Computed values

According to MACE-MPA-0 (machine-learned potential), corundum-type Ti2O3 (space group R-3c) has an atomic volume of 10.6 Å^3/atom. As measured, Ti2O3 (R-3c) has a volume of 10.44 Å³/atom (diffraction).
According to MACE-MPA-0 (machine-learned potential), LuScTa2O8 (space group P2, #3) has an atomic volume of 12.3 Å^3/atom.